Calculated properties

Within DFT (r2SCAN), LiSrSb (lithium strontium antimonide) (space group Pnma) is found to have a volume of 28 A^3/atom. Measurements on it find a volume of 27.29 Å³/atom (diffraction).
Within DFT (r2SCAN), Sc4Ir2Pd (space group R-3m) is found to have an E_form of -1.0 eV per atom.
KBaCu2Te4 (space group I4mm) was studied in r2SCAN+rVV10, for the best-conducting or the mean polarisation, where its lowest plasmon resonance energy (max-conductivity or avg. polarization) equals 2.18 eV.
tetraindium tritelluride (space group Pnnm) was studied in hybrid DFT (HSE06), where its calculated Eg (direct) equals 0.48 eV. Measurements on In4Te3 (Pnnm) find a band gap of 0.48 eV.
Within DFT (r2SCAN), the (110) facet of Li₂Tl₂GeTe₄ (space group Ibam) is found to have an E_surf of 0.2 J m-2.
The (110) surface of Ba5Y8Mn4O21 (space group I4/m) was studied in r2SCAN+U, where its E_surf equals 1.1 J m-2.
double perovskite strontium aluminum tantalate (space group Fm3̄m) was studied in an independent-particle absorption spectrum (r2SCAN, shifted to HSE06's gap), where its calculated optical absorption edge minus bandgap equals 0.30 eV, its refractive-index anisotropy at 589 nm equals 0.000 and its index of refraction n for 589 nm light equals 2.01.
Within DFT (r2SCAN), the (013) facet of ZrCoP (zirconium cobalt phosphide) (space group Pnma) (spin polarization neglected) is found to have an E_surf of 2.1 J m-2.